Calculated properties

At the HSE06@PBE level, 3R-MoSSe [R3m] shows a calculated band gap of 1.11 eV. As measured, MoSSe (P3m1) has an optical gap of 1.78 eV (film, 1 layer, 0 K, photoluminescence of the neutral exciton). At the GGA-PBEsol level, ordered Ba0.5Sr0.5HfO3 [P4/mmm] (lattice fixed to that of BaSrTi2O6) shows a calculated band gap of 3.79 eV.